Simulation summary

Task: estimate the DFT-r2SCAN result for orthorhombic SnCdSr (Pnma, No. 62).
Answer: enthalpy of formation -0.62 eV/atom

Task: estimate the r2SCAN+rVV10 result for rhombohedral BeMgN (R-3m, No. 166).
Answer: atomic volume 9.7 Å^3/atom

Q: What does DFT-r2SCAN give for orthorhombic OsRe (Pmma, No. 51)?
A: The theoretical density is 21.82 g/cm^3, the ΔE vs. competing phases is -16 meV atom⁻¹, the E_coh is 7.93 eV/atom and the N(EF) is 0.65 per eV per atom.

Task: estimate the DFT-r2SCAN result for hexagonal Rh₃ScB₂ (P-62m, No. 189) (NM calculation).
Answer: atomic volume 12.5 Å^3/atom

Task: estimate the r2SCAN+rVV10 result for orthorhombic HgBa₂O₃ (Immm, No. 71).
Answer: atomic volume 18.9 Å^3/atom

Task: estimate the phonons alone in r2SCAN, at 300 K result for Th2Zr3B10 (P6/mmm).
Answer: mean free path of conduction electrons at 300 K with the r2SCAN meta-GGA 36.1 nm

Experimentally, Cu2LiSi (Fm-3m) has a volume of 12.04 Å³/atom (diffraction).
Q: What does DFT-PBE give for cubic Cu₂LiSi (Fm-3m, No. 225)?
A: The atomic volume is 11.9 Å^3/atom.

Task: estimate the DFT-r2SCAN result for monoclinic LiGe₂As₃ (Cc, No. 9).
Answer: theoretical density 4.56 g/cm^3 and E_coh 3.20 eV/atom

Q: What does r2SCAN+U give for rhombohedral MnNiTl₂O₆ (R-3, No. 148)?
A: The theoretical density is 9.26 g/cm^3 and the ΔE vs. competing phases is 40 meV atom⁻¹.

Task: estimate the DFT-HSE06 result for monoclinic Zn₁₂Sb₂S₁₅ (Cm, No. 8).
Answer: calculated smallest direct gap 2.43 eV and calculated band-gap energy (incl. SOC) 2.20 eV

Q: What does DFT-r2SCAN give for rhombohedral SnCO₃ (R3m, No. 160)?
A: The atomic volume is 13.2 Å^3/atom.

Task: estimate the r2SCAN, of the electrons alone result for monoclinic LiBr₃·H₂O (Cm, No. 8).
Answer: birefringence δ 0.650 and refractive index 1.801

Q: What does r2SCAN+D4 give for orthorhombic TiGe₂TeF₆ (Amm2, No. 38)?
A: The atomic volume is 17.9 Å^3/atom.

Q: What does DFT-r2SCAN give for hexagonal Sn₂Ti₆B (P-62m, No. 189)?
A: The G-modulus is 80.3 GPa and the Young's modulus E is 199 GPa.

Task: estimate the r2SCAN+D4 result for tetragonal CuI (P4/nmm, No. 129).
Answer: exfoliation energy (E_exf) 14.1 meV/Å²

Task: estimate the DFT-r2SCAN result for cubic In₂ScCuCl₆ (Fm-3m, No. 225).
Answer: magnetic moment 0.00 μB/atom